First-principles data

## Fe$_{2}$MnNi$_{6}$Pd$_{3}$ in Pmm2, no. 25, (001) biaxial strain, ε = +1.6%
vdW-DF-C09 results
magnetic moment: 1.19 μB per atom

## La2MoN2O2 in P-6m2, at 6 GPa
GGA-PBEsol results
magnetic moment: 0.13 μB per atom

## full-Heusler Fe$_{2}$MnSi, -2% [111] uniaxial strain
GGA-PBEsol results
magnetic moment: 0.75 μB per atom
experiment: unstrained Fe2MnSi (Fm-3m): saturation moment per atom 0.525 μB (magnetization)

## V2IrNiSi2 in R3m
GGA-PBE results
magnetic moment: 0.16 μB per atom

## rutile vanadium dioxide
PW91 results
magnetic moment: 0.33 μB per atom

## MnBiSbSe4, sheet
GGA-PBE results
magnetic moment: 0.71 μB per atom

## LaO$_{6}$V$_{2}$Y in Pmn2$_{1}$, no. 31
GGA-PBEsol results
magnetic moment: 0.40 μB per atom

## FeKO$_{8}$Se$_{2}$ in P321, no. 150
r²SCAN results
magnetic moment: 0.42 μB per atom

## CrFeCl4 in Cm
GGA-PBE results
magnetic moment: 1.31 μB per atom

## Bi<sub>2</sub>FeAlO<sub>6</sub> in No. 146, ε<sub>biax</sub> = +2% in the (0001) plane
PBEsol0 results
remark: not the ground state
magnetic moment: 0.50 μB per atom

## quadruple perovskite HgMn$_{7}$O$_{12}$ in R-3, no. 148
PBE+U results
magnetic moment: 1.35 μB per atom

## AlFeLa$_{2}$O$_{6}$ in P4/mmm, no. 123, under 20 GPa pressure
PBE+U results
remark: doubtful
magnetic moment: 0.47 μB per atom

## quaternary Heusler CoCrFeGa in F-43m, no. 216
r²SCAN results
magnetic moment: 1.84 μB per atom
experiment: saturation moment per atom 0.5175 μB (cubic quaternary Heusler, LiMgPdSn type, 8 K, magnetisation isotherm)

## CoRh in C2/m, no. 12, at the lattice parameters of RuRh
GGA-PBE results
magnetic moment: 1.26 μB per atom

## Cd$_{2}$Co$_{2}$N in Cmmm, no. 65
GGA-PBE results
remark: not the ground state
magnetic moment: 0.00 μB per atom

## beta-iron monoboride
GGA-PBEsol results
magnetic moment: 0.59 μB per atom
experiment: saturation moment per atom 0.56 μB (FeB type, bulk magnetic measurements)

## Co$_{6}$GeSi$_{5}$ in Pmm2, no. 25
GGA-PBE results
magnetic moment: 0.17 μB per atom

## cubic Laves phase Co$_{2}$Ta
GGA-PBE results
magnetic moment: 0.25 μB per atom

## Ni$_{3}$Pd in Pmm2, no. 25
WC results
magnetic moment: 0.57 μB per atom
experiment: Ni0.75Pd0.25 (alloy, Fm-3m): saturation moment per atom 0.59 μB

## Na$_{6}$Ni$_{2}$O$_{5}$ in P4$_{2}$/mnm, no. 136
r²SCAN results
magnetic moment: 0.00 μB per atom

## FeNi$_{4}$Pt$_{3}$ in I4/mmm, no. 139
PW91 results
magnetic moment: 0.84 μB per atom

## Co$_{7}$Cu$_{3}$ in Amm2, no. 38
GGA-PBEsol results
magnetic moment: 1.10 μB per atom

## Mn3Fe3Ga2 in Amm2, -1.5% biaxial strain in the (010) plane
GGA-PBEsol results
remark: doubtful
magnetic moment: 1.40 μB per atom

## As$_{5}$ScV$_{3}$ in P-62m, no. 189
revPBE results
magnetic moment: 0.33 μB per atom

## ferric vanadate (FeVO$_{4}$) in Cmmm, no. 65
TPSS results
magnetic moment: 0.23 μB per atom

## MnNiP2S6 in C2
vdW-DF-C09 results
magnetic moment: 0.30 μB per atom

## Bi$_{2}$IO$_{4}$Pr in P4/mmm, no. 123, +0.5% [100] uniaxial strain
GGA-PBEsol results
magnetic moment: 0.23 μB per atom

## Au$_{2}$CoCuPd$_{2}$ in Pm, no. 6, (001) biaxial strain, ε = +2%
GGA-PBE results
magnetic moment: 0.38 μB per atom

## K$_{2}$Mn$_{2}$O$_{6}$Zn in C222$_{1}$, no. 20
r²SCAN results
magnetic moment: 0.55 μB per atom

## Co$_{3}$Fe in Pm-3m, no. 221
r²SCAN results
magnetic moment: 2.03 μB per atom

## hcp nickel in P6$_{3}$/mmc, no. 194, under 4.5 GPa pressure
LDA results
magnetic moment: 0.60 μB per atom
experiment: Ni (Fm-3m) at ambient pressure: saturation moment per atom 0.606 μB (at absolute zero)

## nickel(II) oxide (NiO) in P4/nmm, no. 129
r2SCAN+rVV10 results
remark: doubtful
magnetic moment: 0.43 μB per atom